## Fe$_2$K$_2$Rb$_4$O$_5$ in Cm, neutral O vacancy (V$_{\mathrm{O}}$) (site 3 of 3), simulation box of 26 atoms
r²SCAN+rVV10 results
total magnetic moment per cell: 0.000 μB
maximum atom-resolved spin moment: 3.227 μB

## Cs3NaPb4 in P21/m, Sn substituting for Pb (5-fold site), 1 in 16
LDA results
calculated largest gap near E$_F$: 0.608 eV
calculated ε(lowest unoccupied) − ε(highest occupied): 0.608 eV

## Cu$_4$PdPt$_4$ in I4/mmm, (110) surface, t$_{film}$ = 11.3 Å
PET-OMAD-S (machine-learned potential) results
E$_{surf}$: 2.05 J m-2

## PtLaAs in P6$_3$/mmc, Zn-for-As substitution (Zn$_{\mathrm{As}}$), sublattice concentration 1/12
vdW-DF-cx results
density of states N(E) averaged over approximately E$_F$ ± 0.4 eV: 0.355 states/eV per atom

## BeCd4SSe4 in R3m, (11-20) surface, 6.2 Å film
HSE06 results
E$_{surf}$: 0.28 J m-2

## ordered Sn$_{0.5}$Ge$_{0.5}$Sb$_2$Te$_4$ in C2/m, 2D sheet, 2L
HSE06@PBE results
calculated band gap: 0.68 eV

## Al$_3$NiRh$_2$ in P4/mmm, neutral Al vacancy (V$_{\mathrm{Al}}$) (14-fold site), supercell size: 24 atoms, reference: pure elements
MS0 results
remark: doubtful: it includes the strain energy of another functional's geometry
defect formation enthalpy ΔH$_f$: 2.73 eV

## Cd3In2GeO8 in Cm, neutral O vacancy (site 7 of 8), 28-atom cell, from the pure elements
PBEsol results
defect formation enthalpy ΔH$_f$: 2.76 eV

## ZrCoPt2 in I4/mmm, (100) surface, 3.9 Å film
r²SCAN results
vacuum work function: 4.49 eV

## Hf$_2$Ge in I4/mcm
r²SCAN results
atomic volume: 19.1 Å³/atom

## AlGa$_4$N$_3$P$_2$ in C2
PET-OMat-S (machine-learned potential) results
lowest Γ-point phonon frequency excluding acoustic modes (imaginary reported as negative): 137.9 cm-1

## MoW$_2$SiC$_4$ in P3m1, B-for-C substitution (B$_{\mathrm{C}}$) (next to 3 Mo and 1 W), sublattice concentration 1/16
r²SCAN results
cell parameter a: 3.139 Å
c-axis lattice parameter: 11.42 Å
average nearest-neighbor distance at the 4-coordinate dopant site: 2.093 Å
ΔV/V (per-atom volumes): 0.491 %

## D019 GaFe$_3$, Cu-for-Fe substitution (Cu$_{\mathrm{Fe}}$), sublattice concentration 1/18
PBEsol results
density of states N(E) averaged over approximately E$_F$ ± 0.4 eV: 0.785 states/eV per atom
spin polarisation of the electronic states near the Fermi level: -13.93 %
total magnetic moment per cell: 36.26 μB
maximum atom-resolved spin moment: 2.238 μB

## InGaZnO$_4$ (IGZO) in R3m
TASK results
calculated largest gap near E$_F$: 2.693 eV
calculated ε(lowest unoccupied) − ε(highest occupied): 2.693 eV
experimental value: InGaZnO4 (phase not stated): band gap = 3.4 eV

## FeHf$_4$Si in P4/mcc, (110) surface, t$_{film}$ = 9.0 Å
mBEEF results
vacuum work function: 3.24 eV

## Ti$_3$Al (trititanium aluminide) in I4/mmm
HSE06 results
density of states N(E) averaged over approximately E$_F$ ± 0.4 eV: 0.664 states/eV per atom

## GaAgMgBa in R3m
HSE03+SOC results
calculated band gap: 0.00 eV

## ordered MgAl$_{1.5}$In$_{0.5}$Te$_4$ in Pm
r²SCAN results
direction-averaged hole mass m$_h$ (harmonic mean): 0.515 m_e
MgAl$_2$Te$_4$–MgIn$_2$Te$_4$ mixing energy (Ama2 endmembers as reference): 5.478 meV per atom

## UPTe in I4/mmm, (100) surface, t$_{film}$ = 8.0 Å
PBEsol results
E$_{surf}$: 1.00 J m-2

## M'-LuTaO4 in P2/c, Sr substituting for Lu, 1 in 4
r²SCAN+rVV10 results
total magnetic moment per cell: 1 μB
maximum atom-resolved spin moment: 0.093 μB

## Ti$_4$As$_3$ in I-43d, neutral Ti vacancy (V$_{\mathrm{Ti}}$), 28-site supercell, μ_As at the As-rich limit
rSCAN results
remark: doubtful: it includes the strain energy of another functional's geometry
defect formation enthalpy ΔH$_f$: -0.32 eV

## Al$_6$Fe in Cmcm
PBEsol+DMFT results
max. long-lived d moment (PM state): 0.086 μB
largest unscreened (instantaneous) d-shell local moment: 1.627 μB

## titanite-type CaGe2O5 in C2/c, Zn substituting for Ge (6-fold site), 1 in 8
PBEsol results
substitution energy: 4.63 eV

## NbZr$_3$C$_4$ in Cmmm, Hf-for-Zr substitution (Hf$_{\mathrm{Zr}}$) (site 1 of 2), sublattice concentration 1/12
BEEF-vdW results
remark: doubtful: it includes the strain energy of another functional's geometry
substitution energy: -0.12 eV

## MgCd3SeTe3 in Pmm2, neutral Te vacancy (site 1 of 3), 32-atom cell
HSE06 results
calculated largest gap near E$_F$: 1.744 eV
calculated ε(lowest unoccupied) − ε(highest occupied): 1.744 eV

## ZrSc$_3$ in C2/m, Ti-for-Sc substitution (Ti$_{\mathrm{Sc}}$) (site 1 of 3), sublattice concentration 1/24
HSE06 results
substitution energy: 0.16 eV

## Ba4Pd3 in I-43d
r²SCAN results
density of states N(E) averaged over approximately E$_F$ ± 0.4 eV: 0.567 states/eV per atom

## Co$_2$FeNb$_3$Ti$_6$ in Cmmm
PBEsol results
formation energy: -0.19 eV atom⁻¹

## AgNa$_2$Cl$_3$ in C2/m
PBEsol results
cell parameter a: 6.801 Å
cell parameter along the b axis: 11.65 Å
c-axis lattice parameter: 3.949 Å
calculated density: 3.390 g/cm³
⟨d$_{NN}$⟩: 2.748 Å
avg. distance from Cl to its 6 NNs: 2.770 Å

## HfNbCSn in P-3m1, (11-20) surface, 4.9 Å film
PBEsol results
vacuum work function: 3.59 eV

## AgCo$_7$ in Cm
PBEsol results
density of states N(E) averaged over approximately E$_F$ ± 0.4 eV: 0.988 states/eV per atom
spin polarisation of the electronic states near the Fermi level: -60.91 %
maximum atom-resolved spin moment: 1.681 μB

## M-yttrium tantalate
PBEsol results
calculated largest gap near E$_F$: 3.947 eV
calculated ε(lowest unoccupied) − ε(highest occupied): 3.947 eV
experimental value: optical gap = 5.0 eV (single crystal, absorption edge from Tauc plots of polarized transmittance)